Calculated properties

Cr₁₆V₅Ti₃ [P4̄3m, no. 215] | MACE-MPA-0 (machine-learned potential) | formation energy: -0.02 eV atom⁻¹
Sn8Ge7Si [P3m1], neutral Sn interstitial, 48-atom cell, from the pure elements | r2SCAN | formation energy: 2.26 eV
V₂GeO₆ [C2/m, no. 12], (100) facet, film thickness 13.8 Å | r2SCAN | work function: 6.23 eV
BiScO₃ [R3̄, no. 148], neutral Sc vacancy, relative to the pure elements, supercell of 30 atoms | HSE06 (remark: doubtful: it includes the strain energy of another functional's geometry) | formation energy: 10.37 eV
CdK₂O₂ [Pbcn, no. 60], Sr dopant on a K site, on 1 of 16 sublattice sites | HSE06 | calculated maximum bandgap in the neighbourhood of the Fermi energy: 2.414 eV | calculated E_LUMO − E_HOMO: 0.000 eV
AlNiPdTi [F4̄3m, no. 216], neutral Ti on the Ni site, 32-atom host supercell | r2SCAN | DOS within ~0.4 eV of EF: 0.676 states/eV per atom | degree of spin polarisation around EF: -3.90 % | total magnetic moment per cell: 4.409 μB | highest spin moment of any atom: 1.404 μB
Rh2Co5 [R-3m] | r2SCAN | DOS within ~0.4 eV of EF: 0.933 states/eV per atom | degree of spin polarisation around EF: -64.61 % | highest spin moment of any atom: 2.062 μB
Ta₅Si₃ [Fmmm, no. 69] | optB86b-vdW | DOS within ~0.4 eV of EF: 0.364 states/eV per atom
Al₅CuRu₄, slab model of the (110) surface, around 9 Å thick, {310} surface in the parent cubic setting, substitutional Ni on the outermost Ru sites | r2SCAN | DOS within ~0.2 eV of EF: 0.439 states/eV per atom
Ga₃In₅As₈ [Pmm2, no. 25], S dopant on an As site (site 1 of 6), on 1 of 16 sublattice sites | r2SCAN | a-axis lattice constant: 4.200 angstrom | lattice parameter b: 8.458 angstrom | lattice parameter c: 11.88 angstrom | mean distance between the dopant and its 4 nearest neighbours: 2.572 angstrom | change in cell volume per atom: 0.633 %
Mn₄PSb₃ [Pm, no. 6] | PBEsol+DMFT | max. long-lived d moment (PM state): 2.268 μB | largest instantaneous d-shell magnetic moment: 2.768 μB
ScY₂La₃O₉ [Cm, no. 8], Zr dopant on an Y site (site 2 of 2), on 1 of 4 sublattice sites | r2SCAN | total magnetic moment per cell: 1 μB | highest spin moment of any atom: 0.054 μB
BaAs₂P [C2/m, no. 12] | PBEsol | formation energy: -0.65 eV atom⁻¹
Sc₈Y [I4/mmm, no. 139] | PBEsol (remark: without LO-TO splitting) | highest Γ-point phonon frequency: 191 cm-1
L12 TaIr3 [Pm-3m], Zr substituting for Ta, 1 in 8 | PBEsol | ΔE_sub: -0.40 eV
Rb2ZrBr6 [I4/m], neutral Ar interstitial, 36-atom cell, from the pure elements | r2SCAN+rVV10 | formation energy: 1.06 eV
K3HfTa2O9 [P-3m1], Ru substituting for Ta, 1 in 6 | r2SCAN+D3(BJ)-ATM+SOC | DOS within ~0.4 eV of EF: 0.309 states/eV per atom
Ti₂Hf₃S₂Se₈ [C2/m, no. 12], two-dimensional crystal, 2L | HSE06+D3(BJ) (remark: doubtful: this k-mesh is coarse for a metal) | electron affinity: 5.18 eV
GaBPSb [Cm], Sn substituting for Sb (site 3 of 3), 1 in 6 | r2SCAN | a-axis lattice constant: 19.60 angstrom | lattice parameter b: 3.711 angstrom | lattice parameter c: 6.631 angstrom | mean distance between the dopant and its 3 nearest neighbours: 2.292 angstrom | change in cell volume per atom: -0.469 %
AlInAs₂ [P3m1, no. 156] | MS2 | calculated maximum bandgap in the neighbourhood of the Fermi energy: 0.983 eV | calculated E_LUMO − E_HOMO: 0.983 eV
C14 ErMg₂ | mBEEF | DOS within ~0.4 eV of EF: 1.957 states/eV per atom | degree of spin polarisation around EF: -58.24 % | highest spin moment of any atom: 2.492 μB; vs experimental value: ordered moment 7.6 μB (for Er, 3.7 K, neutron powder diffraction)
cubic perovskite SrFeO3 [Pm-3m] | HSE06 | average volume per atom: 11.3 A^3/atom
Li2HCl [R-3m], (11-20) surface, 11.6 Å film | LDA | ionization energy: 5.53 eV
SnPb₄Se₂Te₃ [Cm, no. 8] | HSE06 | calculated VBM–CBM gap: 0.85 eV
In₆MgCa₂, slab model of the (101̄0) surface, thickness t ≈ 11 Å (ordered-cell indices), Al substitution at the outermost In sites | OFR2 | calculated VBM–CBM gap: 0.00 eV
TiSc₄Sb₅, slab model of the (001) surface, around 14 Å thick, {100} surface in the parent cubic setting, substitutional Y on the outermost Sc sites | WC | work function: 3.87 eV
SnRhRuY [F4̄3m, no. 216] | PBEsol | DOS within ~0.2 eV of EF: 0.139 states/eV per atom | isotropic shear modulus μ (Hill approximation): 79.26 GPa | VRH Young's modulus: 204.5 GPa | elastic constant C11: 271.0 GPa | elastic constant C12: 108.2 GPa | elastic constant C44: 77.86 GPa
Al₃GaCu₂ [P4̄m2, no. 115], neutral Al vacancy (site 2 of 3), relative to the pure elements, supercell of 48 atoms | r2SCAN+SOC (remark: doubtful) | formation energy: 2.31 eV
Tl₅LaS₄ [C2/m, no. 12] | PET-OMat-S (machine-learned potential) | K0: 13 GPa
GaAg₂BaGe [P4/nmm, no. 129], (100) facet, film thickness 9.1 Å | HSE06 | work function: 3.53 eV
AlLaBaS₄ [P2₁/m, no. 11], Sn dopant on an Al site, on 1 of 4 sublattice sites | MS1 | total magnetic moment per cell: 0.999 μB | highest spin moment of any atom: 0.208 μB
SnZn₂Mg₃ [P4/mmm, no. 123] | PBEsol | lowest Γ-point phonon frequency excluding acoustic modes (imaginary reported as negative): 53.22 cm-1